First-principles data

Calculations on the (11-20) surface of TlO3Cl [R3m] (6.0 Å film) with HSEsol yield a theoretical band gap Eg of 5.7 eV.

With HSE, we obtain for AlGa8Ni6 [R-3, rhombohedral] a theoretical band gap Eg of 0.0 eV.

Calculations on WMoTa2Si2C6 [Cm, monoclinic] with BEEF-vdW yield a theoretical band gap Eg of 0.0 eV.

Calculations on the (11-20) face of Al3BN2P2 [P3m1, trigonal] (film thickness 4.9 Å) with HSE12s yield a theoretical band gap Eg of 2.2 eV.

With HSE, we obtain for Sr2PdAg3Ga4 [P-4m2] a theoretical band gap Eg of 0.0 eV.

In the lab, GaP0.5As0.5 (alloy, F-43m) shows a band gap of 2.0 eV (300 K). Calculations on ordered GaP0.5As0.5 [R-3m, rhombohedral] with r2SCAN+rVV10 yield a theoretical band gap Eg of 0.7 eV.

With HSE, we obtain for Al2Ga2InBAs6 [Cm, monoclinic] a theoretical band gap Eg of 0.8 eV.

Calculations on the (111) surface of Cu3Zn [Pm-3m] (4.2 Å film) with AM05 yield a theoretical band gap Eg of 0.0 eV.